DFT results

Formula  Symmetry  System  Method  Remark  Result  lab value
SiO2  P6_222  -1.5% (11-20) biaxial strain  PET-OMAD-S (machine-learned potential)  -  strain energy Es 3.819 meV per atom; average in-plane normal stress (+ tensile, − compressive) -2.914 GPa  -
4H-ZnS  P6_3mc  +1% (0001) biaxial strain  PBE  -  directionally averaged hole effective mass (harmonic mean) 0.411 mₑ; strain energy Es 1.601 meV per atom; average in-plane normal stress (+ tensile, − compressive) 1.372 GPa  unstrained ZnS (phase not stated): hole mass 0.59 m_e
Zn4CdCoO6  R3  -  WC  -  volume per atom 12.3 Å^3/atom  -
Ni2Mo2W  C2/m  uniaxial [100] strain of -1%  PET-OMat-S (machine-learned potential)  -  volume per atom 13.8 Å^3/atom  -
ordered In0.5Ga0.5Se0.5Te0.5  -  two-dimensional crystal  PBEsol  -  calculated minimum direct band gap 0.383 eV  -
InGaAs2  Aem2  -1.5% uniaxial strain along [001], other dimensions held  PBEsol  -  strain energy Es 1.760 meV per atom; uniaxial stress σ (positive in tension) -1.318 GPa  -
Ta6NbC7  R-3m  at 9 GPa  PBEsol  -  DOS within ~0.4 eV of EF 0.305 states/eV per atom  -
Zn3Cr2Li3  P4mm  (001)-plane biaxial strain: +1.5%, cell clamped out of plane  LDA  -  DOS within ~0.2 eV of EF 0.546 states/eV per atom; electron spin polarization in an energy window around EF -16.11 %; highest spin moment of any atom 3.830 μB  -
Fe5Y  P6/mmm  -  PBEsol  -  E_f -0.04 eV per atom  -
RuTiPb2O6  Fm-3m  -  SevenNet-0 (machine-learned potential)  -  E_f -1.64 eV per atom  -
VCs2Cl3Br3  R3m  under 3 GPa pressure  r2SCAN  -  net magnetization 0.11 μB/atom  -
ordered Sn0.25Ge0.25Si0.5O2  Pmmm  -  rigid-ion Morse (force field)  -  volume per atom 9.5 Å^3/atom  -
GeS  -  two-dimensional crystal  SevenNet-0 (machine-learned potential)  without LO-TO splitting  highest optical phonon frequency at Γ 228 1/cm  -
SbAlSe2Te  R3m  -  PBE+D3(BJ)  -  calculated minimum direct band gap 0.467 eV  -
AlAuTeSe  Pmm2  -  r²SCAN+D3(BJ)  -  volume per atom 24.8 Å^3/atom  -
VGe2Sb  P3m1  -  optB88-vdW  -  DOS within ~0.4 eV of EF 0.663 states/eV per atom  -
Zn2SSe  Amm2  on the lattice of Sn2SSe  rev-vdW-DF2  -  average nearest-neighbour interatomic distance 2.340 angstrom; first-shell ⟨d⟩ at the Zn site 2.765 angstrom  -
Na3SbS4  I-43m  uniaxial [111] strain of +2%  PBEsol  without LO-TO splitting  highest optical phonon frequency at Γ 372 1/cm  -
Al2GaNSb2  P3m1  -  PBE  -  DOS within ~0.2 eV of EF 0.204 states/eV per atom  -
fluorite-type NiSi2  -  uniaxial [001] strain of -0.8%  LDA  -  DOS within ~0.2 eV of EF 0.293 states/eV per atom; mean Fermi velocity ⟨vF⟩ 6.672 10⁵ m/s; strain energy Es 0.160 meV per atom; uniaxial stress σ (positive in tension) -0.629 GPa  -
RuCu2Al6  I4/mmm  -  LDA  -  E_f -0.24 eV per atom  -
Rb  Im-3m  -  WC  -  volume per atom 88.2 Å^3/atom  volume 88.37 Å³/atom (77 K, diffraction)
LiCuH2  P63/mmc  -  PBE  -  mass per unit volume 4.080 g/cm3; average nearest-neighbour interatomic distance 1.948 angstrom; a-axis lattice constant 2.697 angstrom; cell parameter along the c axis 9.370 angstrom; shortest Cu–X distance (X any atom) 1.949 angstrom  -
ZrNF  F-43m  -  PBE  -  average ε∞ 6.742  -